Simulation summary

ZrSiC<sub>2</sub> (P6<sub>3</sub>mc), Ga on the Si site, 1 out of 8 by PBE => calculated maximum gap around the Fermi energy 0.904 eV, calculated energy gap between occupied and unoccupied states 0.000 eV
(100) Li<sub>2</sub>AgF<sub>6</sub> surface (P4<sub>2</sub>/mnm), slab thickness = 9.5 Å by PBEsol => ⟨d<sub>NN</sub>⟩ 1.891 Å, height difference between the highest and lowest nuclei in the film 9.178 Å, minimum interatomic distance 1.788 Å
ordered GeS<sub>0.25</sub>Te<sub>0.25</sub>Se<sub>0.5</sub> (Pm), Sb on the Ge site (site 2 of 4), 1 out of 16 by rVV10 => unit-cell parameter a 4.610 Å, cell parameter along the b axis 3.958 Å, c-axis length 11.33 Å, average distance from the dopant site to its nearest neighbor 2.615 Å, relative change in volume per atom 0.651 %
IrSbS (Pmn21), (100) surface, 3.8 Å film by HSE06@PBE => E<sub>vac</sub> − E<sub>VBM</sub> 5.24 eV
diamond cubic Si (Fd-3m), (001) surface, 4.1 Å film, hydrogen-capped by LDA => calculated VBM–CBM gap 2.00 eV; vs experimental value: bulk Si (Fd-3m): band gap 1.1 eV (bulk)
(001) CdAs surface (Pbca), slab thickness = 12.2 Å by PBE => ⟨d<sub>NN</sub>⟩ 2.567 Å, height difference between the highest and lowest nuclei in the film 10.06 Å, minimum interatomic distance 2.489 Å
(11-20) Ge<sub>3</sub>C surface (R3m), slab thickness = 5.5 Å by PBE => D(E) averaged from about 0.2 eV below to about 0.2 eV above E<sub>F</sub> 0.462 states/eV per atom
Nb<sub>2</sub>Si<sub>3</sub>C<sub>5</sub> (Imm2) by r²SCAN+rVV10 => formation enthalpy 0.07 eV/atom
(11-20) wurtzite indium antimonide surface (P6<sub>3</sub>mc), slab thickness = 9.4 Å by PBE => E<sub>vac</sub> − E<sub>VBM</sub> 4.78 eV; vs experimental value: InSb (F-43m): ionisation energy 4.8 eV (photoemission threshold)
(10-10) 6H-zinc sulfide surface, slab thickness = 4.4 Å by r²SCAN => E<sub>vac</sub> − E<sub>VBM</sub> 5.13 eV; vs experimental value: ZnS (phase not stated): ionisation energy 7.5 eV (photothreshold)
(110) sphalerite zinc selenide surface, slab thickness = 8.0 Å by HSE06@PBE => E<sub>vac</sub> − E<sub>VBM</sub> 6.37 eV; vs experimental value: ionisation energy 6.82 eV ((110) face)
In<sub>6</sub>Al<sub>11</sub>GaN<sub>18</sub> (P31m) by PBE => unit-cell parameter a 5.671 Å, c-axis length 16.05 Å
ordered InTe<sub>0.25</sub>Se<sub>0.5</sub>S<sub>0.25</sub>, sheet by PBE0@PBE (remark: doubtful) => CBM depth below vacuum 3.87 eV
ordered Hf<sub>0.5</sub>Zr<sub>0.5</sub>Se<sub>2</sub>, neutral Zr-on-Hf antisite defect in a sheet, 36-atom host supercell by PBEsol => vertical height h between the lowest and highest atoms 3.169 Å, mean radial displacement of the defect's first coordination shell (positive outward) 0.020 Å, largest host-atom relaxation distance 0.021 Å
ordered Sc<sub>0.5</sub>In<sub>0.5</sub>N (P2/m), Si on the In site (site 2 of 3), with 12.5% silicon by rev-vdW-DF2 => calculated maximum gap around the Fermi energy 0.817 eV, calculated energy gap between occupied and unoccupied states 0.000 eV
(001) W<sub>2</sub>MoSi<sub>6</sub> surface (C222), slab thickness = 13.2 Å by PBE => vacuum work function 4.25 eV
AuFeCr<sub>2</sub>Te<sub>6</sub> (R3) by r²SCAN => D(E) averaged from about 0.4 eV below to about 0.4 eV above E<sub>F</sub> 0.580 states/eV per atom, spin polarization near the Fermi level -6.18 %, largest local spin magnetic moment μ<sub>spin</sub> 3.233 Bohr magnetons
ordered Ge<sub>0.25</sub>Si<sub>0.75</sub> (P2/m) by PBEsol => unit-cell parameter a 6.397 Å, cell parameter along the b axis 3.872 Å, c-axis length 6.697 Å
Ti3AlN4 (P-43m), neutral Ti-on-Al antisite, 32-atom cell, from the pure elements by PET-OMAD-S (machine-learned potential) => defect formation enthalpy ΔH<sub>f</sub> -1.18 eV
(11-20) ordered In<sub>0.5</sub>Al<sub>0.5</sub>P<sub>0.5</sub>As<sub>0.5</sub> surface (R3m), slab thickness = 12.4 Å by r²SCAN (remark: doubtful: it includes the strain energy of another functional's geometry) => surface energy per unit area 0.66 J m-2
Ti12BCSi4 (P-62m) by LDA => D(E) averaged from about 0.4 eV below to about 0.4 eV above E<sub>F</sub> 0.631 states/eV per atom
(110) Heusler LiPd<sub>2</sub>Ga surface, slab thickness = 6.3 Å by PBEsol => vacuum work function 4.07 eV
ZrRe<sub>2</sub> (P6<sub>3</sub>/mmc), neutral interstitial N atom, rhenium-rich, 36 atoms/cell by LDA (remark: doubtful: it includes the strain energy of another functional's geometry) => defect formation enthalpy ΔH<sub>f</sub> -1.20 eV
Ga3Al2Sb5 (Cm), Mg substituting for Ga (site 1 of 3), 11.1% Mg by r²SCAN => unit-cell parameter a 14.49 Å, cell parameter along the b axis 4.375 Å, c-axis length 10.65 Å, doped-site bond distance d<sub>avg</sub>, averaged over the 4 nearest neighbours 2.758 Å, relative change in volume per atom 0.898 %
niobium dioxide (NbO<sub>2</sub>) (I4<sub>1</sub>/a), neutral Nb vacancy, niobium-rich, 24 atoms/cell by WC (remark: doubtful: it includes the strain energy of another functional's geometry) => defect formation enthalpy ΔH<sub>f</sub> 3.23 eV
(0001) Pt<sub>2</sub>Ga<sub>3</sub> surface (P-3m1), slab thickness = 5.3 Å by PBEsol => ⟨d<sub>NN</sub>⟩ 2.579 Å, height difference between the highest and lowest nuclei in the film 3.475 Å, minimum interatomic distance 2.563 Å
ordered MoSSe<sub>0.25</sub>Te<sub>0.75</sub> (P3m1) by r²SCAN+D3(BJ) => unit-cell parameter a 3.314 Å, c-axis length 26.20 Å
(100) Ga<sub>2</sub>AsCl surface (Pmn2<sub>1</sub>), slab thickness = 8.0 Å by PBEsol => E<sub>vac</sub> − E<sub>VBM</sub> 5.31 eV
(11-20) ordered Mg<sub>0.5</sub>Zn<sub>0.5</sub>Se surface (P3m1), slab thickness = 6.1 Å by PBEsol => E<sub>vac</sub> − E<sub>VBM</sub> 5.97 eV
VOCl (Pmmn), sheet, 2 layers by HSE06 => net magnetic moment μ 0.67 Bohr magnetons per atom
(110) rock-salt yttrium antimonide surface, slab thickness = 6.5 Å by PBEsol => ⟨d<sub>NN</sub>⟩ 3.011 Å, height difference between the highest and lowest nuclei in the film 4.621 Å, minimum interatomic distance 2.955 Å
defect chalcopyrite HgIn2Te4 (I-4), neutral H interstitial, 35-atom cell by r²SCAN => calculated maximum gap around the Fermi energy 0.923 eV, calculated energy gap between occupied and unoccupied states 0.000 eV; vs experimental value: undoped HgIn2Te4 (defect chalcopyrite (uncertain), I-4): band gap 0.86 eV (298 K)